Calculated properties

crystal & space group & system & lab value & method & remark & result \\
\hline
MgSc$_2$CSb & P2/m & point defect Si$_{\mathrm{C}}$, on 1 of 6 sublattice sites & - & r2SCAN & - & substitution energy E$_{sub}$ 2.29 eV \\
chalcopyrite magnesium germanium arsenide & - & point defect Cl$_{\mathrm{As}}$, on 1 of 16 sublattice sites & - & HSE06 & - & calculated largest gap near E$_F$ 0.540 eV; calculated occupied-unoccupied gap 0.540 eV; net spin magnetisation per cell 2 Bohr magnetons; maximum atom-resolved spin moment 0.264 Bohr magnetons \\
(100)-oriented CoPd$_3$ surface & I4/mmm & film thickness 3.8 Å & - & LDA & - & work function φ 5.27 eV \\
HfZrSbAs & P-3m1 & (11-20) surface, 5.8 Å film & - & r2SCAN & - & calculated band gap 0.00 eV \\
(11$\bar{2}$0)-oriented La$_2$Au$_6$Al surface & P$\bar{3}$m1 & film thickness 12.5 Å & - & HSE06 & - & N(E) within ~0.2 eV of E$_F$ 0.364 states/eV per atom \\
(010)-oriented scandium(III) sulfide surface & Fddd & film thickness 5.1 Å & bulk Sc2S3 (Fddd): band gap = 2.78 eV & HISS & - & calculated band gap 3.21 eV \\
La$_2$Au$_4$CuGa$_3$ & P$\bar{4}$m2 & point defect Pd$_{\mathrm{Au}}$ (site 3 of 3), 12.5% Pd substitution & - & PBEsol & - & N(E) within ~0.4 eV of E$_F$ 0.601 states/eV per atom \\
MoIr$_2$Co & Cmcm & point defect V$_{\mathrm{Co}}^{×}$, pure-element reservoirs, 32-atom supercell & - & BEEF-vdW & doubtful: it includes the strain energy of another functional's geometry & formation energy E$_f$ 1.89 eV \\
Ge$_3$O$_4$ & - & slab model of the (010) surface, thickness ~12 Å, S replacing the outermost O atoms & - & PBEsol & - & average nearest-neighbor distance ⟨d$_{NN}$⟩ 1.976 Å; height difference Δz between the highest and lowest atoms 12.37 Å; minimum distance d$_{min}$ from a substitution site to any atom in the rest of the slab 2.323 Å \\
Ti3Co2Ga3 & P-62m & - & - & r2SCAN & - & calculated band gap 0.00 eV \\
(10$\bar{1}$0)-oriented Ti$_4$Nb$_3$Pt$_2$ surface & P$\bar{3}$m1 & film thickness 7.7 Å & - & r2SCAN & - & average nearest-neighbor distance ⟨d$_{NN}$⟩ 2.614 Å; extent of the slab's atomic coordinates along the surface normal 6.245 Å; shortest nearest-neighbor distance 2.526 Å \\
(110)-oriented gold surface & C2/m & film thickness 9.9 Å & Au (Fm-3m): mean surface energy = 1.41 J/m² (near melting point) & HISS+SOC & doubtful: it includes the strain energy of another functional's geometry & surface energy 0.91 J m-2 \\
Hf$_8$Zr$_2$C$_7$N & P1 & near configuration & - & HSE06 & doubtful: it includes the strain energy of another functional's geometry & energy change ΔE on forming the pair from isolated defects 0.067 eV \\
Co$_3$Ag & P$\bar{6}$m2 & point defect Au$_{\mathrm{Ag}}$, on 1 of 9 sublattice sites & - & r²SCAN+rVV10 & - & spin polarization P close to the Fermi level -67.47 % \\
PdPbF$_6$ & R$\bar{3}$m & - & - & PBEsol+DMFT & - & max. long-lived d moment (PM state) 0.087 Bohr magnetons; maximum equal-time d-shell moment 1.014 Bohr magnetons \\
BaNi4Au8 & I4/mmm & - & - & HSE12 & - & N(E) within ~0.4 eV of E$_F$ 0.306 states/eV per atom \\
tin monosulfide & I4/m & - & SnS (orthorhombic puckered-layer (Pmcn), Pnma): smallest direct gap = 1.28 eV (300 K, polarized reflection/transmission) & HISS & - & calculated lowest direct bandgap 2.346 eV \\
(100)-oriented BaSrCdPBi surface & Cmc2$_1$ & film thickness 4.6 Å & - & PBEsol & - & electron affinity 2.94 eV \\
Y2Sc3GaN6 & C2/m & neutral O interstitial, 36-atom cell & - & r2SCAN & - & largest displacement magnitude among host-lattice atoms 0.897 Å \\
Mg$_5$PdAg$_4$ & - & slab model of the (101) surface, ~13 Å thick ({510} of the parent cubic lattice) & - & PBEsol & - & N(E) within ~0.2 eV of E$_F$ 0.325 states/eV per atom \\
ZrRh$_3$B & Pm$\bar{3}$m & point defect Au$_{\mathrm{Rh}}$, on 1 of 24 sublattice sites & - & BLYP & doubtful: it includes the strain energy of another functional's geometry & substitution energy E$_{sub}$ 2.54 eV \\
NiAg$_7$Au$_4$In$_4$ & P$\bar{4}$3m & - & - & PBEsol & - & enthalpy of formation -0.06 eV/atom \\
(10$\bar{1}$1)-oriented Fe$_3$GaAl surface & R$\bar{3}$m & film thickness 12.5 Å & - & PBEsol & - & work function φ 4.37 eV \\
MgV4O10 & P-1 & neutral O vacancy (site 3 of 5), 30-atom cell, from the pure elements & - & PBEsol & - & formation energy E$_f$ 4.78 eV \\
1T-NbS2 & P-3m1 & Cu substituting for Nb, 1 in 9 & - & HSE06+D3(BJ) & - & N(E) within ~0.4 eV of E$_F$ 0.320 states/eV per atom \\
Cd3SSeTe & Cc & - & - & PET-OMat-S (machine-learned potential) & - & bulk modulus B 43 GPa \\
Mo5RuAgAl & Pmm2 & neutral O interstitial, 32-atom simulation cell, with respect to the elemental phases & - & r2SCAN & - & formation energy E$_f$ -1.12 eV \\
WN2 & Fd-3m & Nb substituting for W, 1 in 8 & - & PBEsol & - & substitution energy E$_{sub}$ 0.37 eV \\
Sr$_2$ZnO$_3$ & C2/c & point defect Ga$_{\mathrm{Zn}}$, on 1 of 4 sublattice sites & - & r²SCAN+D3(BJ) & - & substitution energy E$_{sub}$ 0.82 eV \\
AlB2-type vanadium diboride & P6/mmm & point defect La$_{\mathrm{V}}$, on 1 of 8 sublattice sites & - & WC & - & N(E) within ~0.4 eV of E$_F$ 0.481 states/eV per atom \\
Ca$_2$MgPd$_4$Sb$_3$ & P$\bar{4}$m2 & point defect Cd$_{\mathrm{Ca}}$, on 1 of 8 sublattice sites & - & SG4 & doubtful: it includes the strain energy of another functional's geometry & substitution energy E$_{sub}$ 2.47 eV \\
(110)-oriented Pt$_3$AuZn$_4$ surface & P4/mmm & film thickness 4.0 Å & - & r2SCAN & - & N(E) within ~0.2 eV of E$_F$ 0.379 states/eV per atom \\